Calculated properties

Compound & Symmetry & Case & experimental value & Functional & Remark & Result \\
\hline
monoclinic HfSiN₂O & Cc & with the lattice vectors of GeSiN₂O & - & DFT (LDA) & - & ⟨dNN⟩ 1.703 Å; mean bond length between the Hf site and its 4 nearest neighbours 1.994 Å \\
monoclinic In₂Ga₄P₅As & Cm & uniaxial [100] strain of -3.6% & - & DFT (PBEsol) & doubtful & electron effective mass 0.10 m_0 \\
trigonal Ba₃HfSn₂O₉ & P-3m1 & - & - & DFT (r2SCAN) & - & calculated band gap Eg 3.29 eV \\
cubic CuS₂ & Pa-3 & Pa-3 starting geometry & - & PBE+D3(BJ) & - & average DOS within approximately ±0.4 eV of the Fermi level 0.472 states/eV per atom \\
orthorhombic Ga₂PAs & Pmn2₁ & - & - & DFT (r2SCAN) & - & V/N 21.5 Å³/atom \\
monoclinic In₃Na₅O₄ & C2/m & - & - & SevenNet-0 (machine-learned potential) & - & ΔHf -1.01 eV atom⁻¹ \\
joegoldsteinite (MnCr₂S₄) & - & - & volume 18.45 Å³/atom (diffraction) & DFT (PBE) & not the ground state & V/N 18.5 Å³/atom \\
triclinic Ba₃SrMo₄O₁₆ & P1 & +0.75% isotropic strain within the (010) plane & - & DFT (r2SCAN) & - & d_max from Sr to its first coordination shell 2.677 Å; strain component in the direction normal to (010) -0.704 % \\
orthorhombic CoFePt₂Ni₄ & Pmmm & (001)-plane biaxial strain: +1.6%, cell clamped out of plane & - & DFT (PBE) & - & average DOS within approximately ±0.2 eV of the Fermi level 1.199 states/eV per atom; spin polarisation in the vicinity of the Fermi level -68.05 %; maximum spin magnetic moment on a single atom 2.959 Bohr magnetons \\
magnetite (Fe₃O₄) & - & -1.6% isotropic strain within the (001) plane & unstrained Fe3O4 (inverse spinel, Fd-3m): saturation moment per atom 0.586 μB (low temperature) & DFT (PBE) & - & magnetic moment per atom 0.57 Bohr magnetons per atom \\
rhombohedral La₂PbHfO₆ & R-3 & - & - & HSE06@PBE & - & calculated band gap Eg 3.57 eV \\
rhombohedral Cd₂AsI & R3m & - & - & optB88-vdW & without LO-TO splitting & maximum zone-center phonon frequency (no LO-TO splitting) 210 cm⁻¹ \\
trigonal SnWSeTe₃ & P3m1 & under 1 GPa & - & rev-vdW-DF2 & - & unit-cell edge length a 3.586 Å; unit cell dimension c 14.28 Å; density 7.984 g/cm3; ⟨dNN⟩ 2.813 Å; shortest bond length from Sn to its first coordination sphere 2.694 Å; d_max from Sn to its first coordination shell 2.694 Å \\
face-centered cubic Pd & - & - & - & revPBE & doubtful: it includes the strain energy of another functional's geometry & energy relative to hcp -34.84 meV/atom \\
trigonal LiGaS₂ & P3m1 & - & - & DFT (PBEsol) & doubtful & mh* (harmonic average over directions) 0.832 m_0 \\
cubic Mg₄HfSiO₈ & F-43m & - & - & DFT (PBE) & - & electron effective mass 0.37 m_0 \\